[DFT (r2SCAN)] Zr2CuHg in P4/mmm: wavenumber of the lowest-lying optical phonon at the Brillouin zone centre (negative if imaginary) = 77.20 cm⁻¹
[r2SCAN+D3(BJ)] Hf2GeS4Se2 in Cm, uniaxial strain ε = -1.5% along [010]: wavenumber of the lowest-lying optical phonon at the Brillouin zone centre (negative if imaginary) = 57.55 cm⁻¹
[DFT-PBEsol] ZnBe3Se4 in P-43m, under 5 GPa pressure (remark: without LO-TO splitting): ω_max(Γ) = 592 cm⁻¹
[DFT (r2SCAN)] Rb3BAs2 in C2/c (remark: without LO-TO splitting): ω_max(Γ) = 993 cm⁻¹
[DFT (r2SCAN)] PdZr2N in R3m: formation energy per atom = -1.2 eV per atom
[DFT-PBEsol] SnCdAsSb in R3m, uniaxial strain ε = +4.5% along [0001] (remark: without LO-TO splitting): ω_max(Γ) = 211 cm⁻¹
[DFT-PBEsol] IrZrSb in F-43m: volume per atom = 21 Å^3/atom
[r2SCAN+rVV10] CoYLa in Immm, +1.6% [100] uniaxial strain, lateral dimensions fixed: theoretical energy band gap = 0.0 eV
[hybrid DFT (HSE06)] hcp Mg in P63/mmc: density of electronic states g(E) within roughly 0.2 eV on either side of the Fermi level = 0.386 states/eV per atom, ⟨vF⟩ = 10.06 10⁵ m/s
[DFT-PBEsol] Sc2LaNi in P4mm: volume per atom = 22 Å^3/atom
[DFT (LDA)] Zr2N2Te in P63/mmc, +2% biaxial strain in the (0001) plane: density of electronic states g(E) within roughly 0.2 eV on either side of the Fermi level = 0.105 states/eV per atom
[DFT (r2SCAN)] NbZrN2 in P4/mmm: density ρ = 7.737 g/cm3, mean nearest-neighbour distance = 2.248 Å, average nearest-neighbor distance around Zr (CN = 6) = 2.250 Å, average nearest-neighbor distance around Nb (CN = 6) = 2.250 Å
[DFT (r2SCAN)] Rb2H2Te in C2/c, -0.8% biaxial strain in the (100) plane (remark: without LO-TO splitting): ω_max(Γ) = 4331 cm⁻¹
[DFT-PBEsol] Ta2MgC in R-3m (remark: without LO-TO splitting): ω_max(Γ) = 685 cm⁻¹
[MACE-MPA-0 (machine-learned potential)] Al2Zn3S5Se in R3, (0001) in-plane biaxial strain of -1%: volume per atom = 22 Å^3/atom
[OFR2] Heusler TiPd2Sn in Fm-3m: formation energy per atom = -0.6 eV per atom
[r2SCAN+D3(BJ)] ZnSn3O4 in Amm2, (001) in-plane biaxial strain of -1% (remark: without LO-TO splitting): ω_max(Γ) = 548 cm⁻¹
[HSEsol+SOC] Zn2AuZr in Fm-3m: volume per atom = 16 Å^3/atom
[MS1] B19 IrW, (100) in-plane biaxial strain of -0.75%: volume per atom = 14 Å^3/atom [experimental value: unstrained IrW (Pmma): volume 14.78 Å³/atom (diffraction)]
[hybrid DFT (HSE06)] HfBaSb2 in C2/m: volume per atom = 32 Å^3/atom
[DFT (LDA)] beryllium arsenide in P6_3/mmc (remark: without LO-TO splitting): ω_max(Γ) = 661 cm⁻¹
[DFT-PBEsol] AlPt2Mg in P4/mmm: Debye temperature (elastic) = 320.3 K
[DFT (r2SCAN)] AlGaIn2SbAs3 in P1: formation energy per atom = -0.4 eV per atom
[PET-MAD-S 1.6 (machine-learned potential)] PbZn4SeTe4 in I4/mmm: formation energy per atom = -0.3 eV per atom
[vdW-DF-C09] SnGe2Si5 in I-42m: formation energy per atom = 0.1 eV per atom
[DFT-PBEsol] TaCrSrBaO6 in F-43m, under 2 GPa pressure (remark: not the ground state): wavenumber of the lowest-lying optical phonon at the Brillouin zone centre (negative if imaginary) = 72.82 cm⁻¹
[PET-OMAD-S (machine-learned potential)] KTaO3 in Pm-3m, -1% uniaxial strain along [111]: volume per atom = 13 Å^3/atom [experimental value: unstrained KTaO3 (Pm-3m): volume 12.69 Å³/atom (298 K, diffraction)]
[PET-OMat-S+D3(BJ) (machine-learned potential)] Al3InP4 in P-4m2, under 1 GPa pressure: direction-averaged lattice contribution to the thermal conductivity at 300 K = 27.38 W m⁻¹ K⁻¹, lattice thermal conductivity perpendicular to the c axis at 300 K = 33.01 W m⁻¹ K⁻¹, κL,c(300 K) = 16.13 W m⁻¹ K⁻¹, Tr(κL)/3 at 300 K with zero isotopic mass variance = 27.43 W m⁻¹ K⁻¹
[DFT-PBEsol] AlIn3P3Sb in Cm: volume per atom = 26 Å^3/atom
[hybrid DFT (HSE06)] Zn3CuCa2 in R-3m: volume per atom = 20 Å^3/atom
[DFT-PBEsol] PtIrMg4Si2 in P-6m2: wavenumber of the lowest-lying optical phonon at the Brillouin zone centre (negative if imaginary) = 79.62 cm⁻¹, phonon-induced electrical resistivity parallel to the basal plane at 300 K = 5.630 μΩ-cm, total EPC strength λ = 0.169, electron mean free path λ (300 K) = 25.00 nm
[DD-PBE0] Rb2SCl6 in Fm-3m: theoretical energy band gap = 3.8 eV